Ge1 N2 O1 Si1 (P2$_1$, no. 4) (ε$_{biax}$ = +1.5% in the (010) plane) was studied in HSE06@PBE, where its calculated band gap equals 5.16 eV.

Within MS2, Ni1 Si1 Ta1 (F$\bar{4}$3m, no. 216) is found to have a calculated band gap of 0.00 eV.

Ge1 O4 Zr1 (P$\bar{4}$2$_1$m, no. 113) was studied in DFT (PBE), where its calculated band gap equals 2.62 eV.

Within HSE06@PBE, As1 B2 Sb1 (R3m, no. 160) is found to have a calculated band gap of 1.25 eV.

In experiments on unstrained GeO2 (hexagonal, quartz type, P3121), the band gap is 6.6 eV. α-quartz GeO$_2$ (+1.5% strain along the [1$\bar{1}$00] axis, no transverse cell relaxation) was studied in DFT (PBEsol), where its calculated band gap equals 3.34 eV.

Ge1 N4 Si2 (P2$_1$/m, no. 11) (under uniaxial strain of +0.8% in the [001] direction) was studied in PBE0@PBE, where its calculated band gap equals 5.67 eV.

Within DFT (PBE), ordered LiCl$_{0.75}$Br$_{0.25}$ (R$\bar{3}$m, no. 166) (P = 2 GPa) is found to have a calculated band gap of 5.27 eV.

Experimentally, Al0.75Ga0.25N (alloy, wurtzite, P63mc) has a band gap of 5.25 eV (film, 300 K, deep-UV photoluminescence). GaAl3N4 (Pm) (+2% biaxial strain in the (010) plane) was studied in HSE06@PBE, where its calculated band gap equals 4.48 eV.

In the lab, unstrained AgAsS2 (phase not stated) shows a band gap of 2.11 eV (295 K, indirect, polarization parallel to crystal axis, indirect absorption edge). trechmannite (AgAsS$_2$) (ε$_{biax}$ = +2% in the (0001) plane) was studied in PBE+D4, where its calculated band gap equals 0.99 eV.

Ca2 Ge1 N4 Ti1 (I$\bar{4}$, no. 82) (ε$_{biax}$ = -3% in the (001) plane) was studied in DFT (PBE), where its calculated band gap equals 2.60 eV.

Within DFT-LDA, Co6 Fe1 Mn1 (P4/mmm, no. 123) (-2.4% strain along the [110] axis, no transverse cell relaxation) is found to have a calculated band gap of 0.00 eV.

A two-dimensional crystal of Ge1 Se1 was studied in HSE06 hybrid DFT, where its calculated band gap equals 1.25 eV.